{"formula": "tetragonal AlGaPAs", "sg": "P-4m2, tetragonal", "case": "2 + 2 superlattice", "xc": "DFT-LDA", "volume [Å³ per atom]": 21.2}
{"formula": "NbO2F", "sg": "P4/mmm", "xc": "DFT (PBEsol)", "volume [Å³ per atom]": 15.1}
{"formula": "trigonal AlGaN₂", "sg": "P-3m1, trigonal", "case": "4 + 4 superlattice", "xc": "PET-OMat-S (machine-learned potential)", "volume [Å³ per atom]": 10.8}
{"formula": "monoclinic InGaAl₂O₆", "sg": "Cm, monoclinic", "case": "1 + 1 superlattice", "xc": "DFT (PBEsol)", "volume [Å³ per atom]": 10.8}
{"formula": "Mg3Zn3SSe5", "sg": "Cm", "case": "2 + 2 superlattice", "xc": "PET-OMat-S (machine-learned potential)", "volume [Å³ per atom]": 24.6}
{"formula": "tetragonal AgAuCu₂Sn₂", "sg": "P4/mmm, tetragonal", "case": "2 + 2 superlattice", "xc": "r2SCAN meta-GGA", "volume [Å³ per atom]": 18.2}
{"formula": "monoclinic Sn₂Si₃Ge₃", "sg": "Pm, monoclinic", "case": "1 + 1 superlattice", "xc": "DFT (PBE)", "volume [Å³ per atom]": 25.2}
{"formula": "InScN2", "sg": "P3m1", "xc": "RPBE", "volume [Å³ per atom]": 15.7}
{"formula": "BaSrTi2O6", "sg": "P4/mmm", "case": "2 + 2 superlattice", "xc": "SevenNet-l3i5 (machine-learned potential)", "volume [Å³ per atom]": 12.7}
{"formula": "Ga2SbAs", "sg": "Pmm2", "case": "3 + 3 superlattice", "xc": "PET-OMAD-S (machine-learned potential)", "volume [Å³ per atom]": 25.5}
{"formula": "monoclinic Co₂PtCu", "sg": "P2/m, monoclinic", "xc": "EAM (force field)", "volume [Å³ per atom]": 11.9}
{"formula": "BaLaAl2Si2", "sg": "P6mm", "case": "1 + 1 superlattice", "xc": "DFT (PBEsol)", "volume [Å³ per atom]": 25.2}
{"formula": "marcasite FeS₂", "sg": "Pnnm, orthorhombic", "xc": "DFT (PBE)", "volume [Å³ per atom]": 13.7, "experimental value": "volume 13.61 Å³/atom (diffraction)"}
{"formula": "monoclinic BAlSbAs", "sg": "Pm, monoclinic", "case": "3 + 3 superlattice", "xc": "DFT-LDA", "volume [Å³ per atom]": 20.0}
{"formula": "orthorhombic FeCoPt₂Pd₂Ni₂", "sg": "Pmmm, orthorhombic", "case": "1 + 1 superlattice", "xc": "MACE-MPA-0 (machine-learned potential)", "volume [Å³ per atom]": 13.6}
{"formula": "Al4PAs2Sb", "sg": "Amm2", "xc": "PET-OMAD-S+D3(BJ) (machine-learned potential)", "volume [Å³ per atom]": 23.0}